Computed values

NiAs-type CrTe in P63/mmc; DFT (PBEsol); cell volume per atom 20.9 Å3/atom [measured: volume 21.31 Å³/atom (diffraction)]
hexagonal IrPt in P-6m2, (3,3) superlattice; DFT (PBE); cell volume per atom 15.1 Å3/atom
tetragonal SrFeO2 in P4/mmm; PET-OMat-S (machine-learned potential); cell volume per atom 14.3 Å3/atom [measured: volume 13.84 Å³/atom (diffraction)]
trigonal ordered Sn0.5Ge0.5S1.5Se0.5 in P3m1, (2,2) superlattice; PET-MAD-S 1.6+D3(BJ) (machine-learned potential); cell volume per atom 22.1 Å3/atom
trigonal ordered ZnTe0.25S0.25Se0.5 in P3m1, (2,2) superlattice; Stillinger-Weber (force field); cell volume per atom 23.7 Å3/atom
orthorhombic Mo4NiPtAg2 in Pmm2, (1,1) superlattice; EAM (force field); cell volume per atom 16.4 Å3/atom
Nb2CN in P-6m2, 3 + 3 superlattice; r2SCAN meta-GGA; cell volume per atom 11.2 Å3/atom
trigonal ordered Mo0.5W0.5S1.5Se0.5 in P3m1, (1,1) superlattice; GFN1-xTB (tight binding) (remark: doubtful: it relaxed to a cell whose proportions differ from the given one's by over 8%); cell volume per atom 17.7 Å3/atom
HfTiZr2N4 in Pmm2, 2 + 2 superlattice; DFT (PBEsol); cell volume per atom 11.1 Å3/atom
vacancy-ordered double perovskite Cs2SnCl6 in Fm-3m; DFT (PBE); cell volume per atom 34.4 Å3/atom [measured: volume 30.97 Å³/atom (diffraction)]
hcp Ag; DFT-LDA; cell volume per atom 16.0 Å3/atom [measured: volume 17.81 Å³/atom (diffraction)]
wurtzite AlP; DFT (PBE); cell volume per atom 20.9 Å3/atom
Cd2ZnSeSTe in Pmm2, 1 + 1 superlattice; Stillinger-Weber (force field); cell volume per atom 26.9 Å3/atom
orthorhombic CoB in Cmcm; PET-OMat-S (machine-learned potential); cell volume per atom 7.8 Å3/atom [measured: CoB (Pnma): volume 7.86 Å³/atom (diffraction)]
monoclinic BaNiPdAs2 in P2/m, (2,2) superlattice; DFT (PBEsol); cell volume per atom 20.5 Å3/atom
trigonal ordered In0.5Sc0.25Ga0.25N in P3m1, (1,1) superlattice; RPBE; cell volume per atom 15.0 Å3/atom